HSE06 gives monoclinic Ga2S3 (Cc) (-1% uniaxial strain along [010]) (remark: without LO-TO splitting) a highest phonon wavenumber at q = 0 (without LO–TO splitting) of 410 cm^-1. Experiment gives unstrained Ga2S3 (Cc) a highest zone-centre phonon of 407 cm⁻¹ (powder, Raman scattering).

HSE12 predicts that rhombohedral Bi (R-3m) (+0.8% biaxial strain in the (11-20) plane) (remark: without LO-TO splitting) has a highest phonon wavenumber at q = 0 (without LO–TO splitting) of 121 cm^-1. Experiment gives unstrained Bi (rhombohedral, R-3m) a highest zone-centre phonon of 100 cm⁻¹ (inelastic neutron scattering).

HSE06 predicts that ZrTi2Ni3Si3 (P3m1) (remark: without LO-TO splitting) has a highest phonon wavenumber at q = 0 (without LO–TO splitting) of 363 cm^-1.

HSE06 gives ordered ScIn0.5Ga0.5O3 (P-3m1) (-2% uniaxial strain along [0001]) (remark: without LO-TO splitting) a highest phonon wavenumber at q = 0 (without LO–TO splitting) of 681 cm^-1.